{"compound": "tetragonal CuAl4", "space_group": "I4/mmm", "method": "PBE", "mass density [g cm⁻³]": 3.716, "avg. NN distance r_NN [Å]": 2.710, "lattice parameter a [Å]": 2.843, "c [Å]": 18.96, "average distance from the Al site to its first coordination shell [Å]": 2.794}
{"compound": "monoclinic ZrWS4", "space_group": "P2/m", "system": "at 1 GPa", "method": "GFN1-xTB (tight binding)", "remark": "doubtful: it relaxed to a cell whose proportions differ from the given one's by over 8%", "density of states N(E) averaged over approximately E_F ± 0.2 eV [states/eV per atom]": 0.887}
{"compound": "orthorhombic K4CuCrS4", "space_group": "I222", "system": "+2% biaxial strain in the (001) plane", "method": "PBEsol", "atomic volume [Å^3/atom]": 25.5}
{"compound": "Ca5Ge3H", "space_group": "I4/mcm", "system": "+4.5% shear strain between [100] and [001]", "method": "PBE", "remark": "doubtful", "density of states N(E) averaged over approximately E_F ± 0.4 eV [states/eV per atom]": 0.426}
{"compound": "cubic LiAg7", "space_group": "Fm-3m", "system": "+1.5% shear strain between [001] and [110]", "method": "PBE+rVV10L", "computed energy gap [eV]": 0.00}
{"compound": "rutile GeO2", "space_group": "P4_2/mnm", "system": "+2.25% biaxial strain in the (001) plane, other dimensions held", "method": "PBE", "E_strain [meV per atom]": 10.24, "average of the two in-plane principal stresses (tension taken as positive) [GPa]": 7.450}
{"compound": "monoclinic Si2GeC", "space_group": "Cm", "system": "-1% uniaxial strain along [010]", "method": "PBEsol", "lattice parameter a [Å]": 12.63, "cell parameter along the b axis [Å]": 3.416, "c [Å]": 6.151, "mass density [g cm⁻³]": 3.899, "avg. NN distance r_NN [Å]": 2.037, "shortest C–X distance (X in the first shell) [Å]": 1.899}
{"compound": "H2MnFeO4", "space_group": "Pmc21", "method": "r2SCAN", "maximum first-shell bond length around hydrogen [Å]": 0.994}
{"compound": "orthorhombic Cd3CoSe2S2", "space_group": "Amm2", "system": "spins ferromagnetic", "method": "PBE", "atomic volume [Å^3/atom]": 25.7}
{"compound": "RuO2", "space_group": "P42/mnm", "system": "+1% uniaxial strain along [001]", "method": "PET-MAD-S 1.6 (machine-learned potential)", "atomic volume [Å^3/atom]": 10.4, "measured": "unstrained RuO2 (P42/mnm): volume 10.45 Å³/atom (diffraction)"}
{"compound": "orthorhombic Mg3SeTe2", "space_group": "Imm2", "method": "PBEsol+D3(BJ)", "computed minimum direct band gap [eV]": 2.102}
{"compound": "buetschliite (K2CaC2O6)", "method": "PBEsol", "electron effective mass m* [m_0]": 0.87}